Computed values

crystal & symmetry & theory & remark & result & experimental value \\
\hline
GeO8Zr3 & P-43m & rigid-ion Morse (force field) & - & volume per atom 11 Å3/atom & GeO8Zr3 (I-42m): volume 10.91 Å³/atom (diffraction) \\
S2Se2VW & P-6m2 & MACE-MPA-0 (machine-learned potential) & doubtful: it includes the strain energy of another functional's geometry & formation energy -0.7 eV atom⁻¹ & - \\
Ag3Al4Ni & R3 & PET-OMat-S (machine-learned potential) & - & wavenumber of the lowest-lying optical phonon at the Brillouin zone centre (negative if imaginary) 75.29 cm-1 & - \\
ordered Sn0.25Ge0.5Si0.25O2 & C2/m & MACE-MPA-0 (machine-learned potential) & - & wavenumber of the lowest-lying optical phonon at the Brillouin zone centre (negative if imaginary) 149.1 cm-1 & - \\